crystal; space group; case; theory; result; experiment
GeP2Sr5; Pnma; -; DFT-HSE06; "computed E_g (direct) 0.75 eV; density ρ 3.61 g/cm^3"; -
As2Cs2Ni; Cmcm; -; DFT-HSE06; "computed E_g (direct) 1.82 eV; bandgap calculated with spin–orbit coupling (SOC) 1.57 eV"; -
CdTe; Im-3; -; DFT-HSE06; "computed E_g (direct) 1.63 eV; bandgap calculated with spin–orbit coupling (SOC) 1.43 eV"; "CdTe (cubic, F-43m): band gap 1.45 eV; CdTe (phase not stated): band gap 1.44 eV (300 K, direct; zincblende and wurtzite not distinguished)"
GaNbSbO5; C2/c; -; r²SCAN+rVV10; computed E_g (direct) 0.77 eV; -
Cs2BaTiSe5; P212121; -; DFT-HSE06; "computed E_g (direct) 1.48 eV; bandgap calculated with spin–orbit coupling (SOC) 1.46 eV"; -
IrSF; R-3m; -; r²SCAN+rVV10; computed E_g (direct) 2.25 eV; -
AlGa3O6; P2/m; -; DFT-r2SCAN; computed E_g (direct) 3.36 eV; Al0.5Ga1.5O3 (alloy, monoclinic beta, C2/m): band gap 5.15 eV (film, XPS energy loss onset)
GaO; Pbca; no spin; r²SCAN+U; computed E_g (direct) 2.38 eV; -
Li4Si3(BF4)4F12; R3; -; DFT-HSE06; computed E_g (direct) 9.60 eV; -
AuS2Tl; P4/mbm; -; DFT-HSE06; "computed E_g (direct) 1.28 eV; bandgap calculated with spin–orbit coupling (SOC) 0.52 eV"; -
Bi4O5S; Pbcn; -; DFT-r2SCAN; computed E_g (direct) 1.89 eV; -
AgCaCl4Cu; Pnma; -; DFT-r2SCAN; computed E_g (direct) 2.36 eV; -
O2Si; I-43m; -; DFT-HSE06; computed E_g (direct) 7.69 eV; O2Si (P42/mnm): optical gap 8.75 eV (single crystal, 290 K, optical absorption threshold)
YMn2GaZr2N6; Cm; -; DFT-HSE06; computed E_g (direct) 3.15 eV; -
Na2MgMn2P2F2; I4/mmm; -; HSEsol; "computed E_g (direct) 1.87 eV; density ρ 3.44 g/cm^3; formation energy ΔE_cp relative to the most competing phases 22 meV per atom"; -
Th2ScP2ON; R3m; -; DFT-HSE06; computed E_g (direct) 1.81 eV; -